First-principles data

KNaMg2As2 (No. 99)
functional: PBEsol
remark: doubtful
average high-frequency dielectric constant: 7.882
n_avg (long-wavelength limit, mean over directions): 2.807

AlNbO4 (aluminum orthoniobate) (No. 109)
functional: MACE-MPA-0 (machine-learned potential)
ΔHf: -2.88 eV atom⁻¹

Ba10CaLa (I4/mmm), +1% biaxial strain in the (100) plane
functional: PBEsol
atomic volume: 54.5 Å^3/atom

Ba2Bi2O2Se3 (C2/m)
functional: vdW-DF3-opt1
remark: doubtful
reciprocal of the direction-averaged inverse hole effective mass: 0.441 mₑ

B2 zirconium cobalt
functional: optB86b-vdW
remark: not the ground state
atomic volume: 15.7 Å^3/atom
experiment: volume = 16.29 Å³/atom (diffraction)

TaB2 (tantalum diboride) (No. 59)
functional: PBEsol
room-temperature resistivity: 30.5 μΩ cm
experiment: TaB2 (P6/mmm): resistivity = 37.4 μΩ cm (298 K, probably sintered sample)

Cs2LiRhF6 (No. 164)
functional: PET-MAD-S 1.6 (machine-learned potential)
bulk modulus B0: 27 GPa

InAsS3 (No. 36)
functional: DD-r2SCANH+SOC
calculated smallest direct gap: 2.163 eV

ZrNi5 (No. 65)
functional: PET-OMat-S (machine-learned potential)
ΔHf: -0.26 eV atom⁻¹
experiment: ZrNi5 (F-43m): formation enthalpy = -209.9 kJ/mol (powder, calorimetry)

BaCaLaNbO6 (No. 82)
functional: WC
remark: doubtful: it includes the strain energy of another functional's geometry
ΔHf: -3.03 eV atom⁻¹

K2Na2HgAs2 (No. 166)
functional: PBEsol+SOC
calculated bandgap: 0.63 eV

YSi2TaSe8 (No. 119)
functional: r²SCAN
average electron effective mass: 0.22 mₑ